Calculated properties

compound & space group & case & theory & result & measured \\
\hline
CaPd2Sn & R-3m & +3% uniaxial strain along [1-100] & PET-OMat-S (machine-learned potential) & lowest optical phonon frequency at Γ (imaginary shown as negative) 69.49 cm-1 & - \\
L12 CoPt3 & - & - & DFT-LDA & average volume per atom 13.8 Å^3/atom & volume 14.06 Å³/atom (diffraction) \\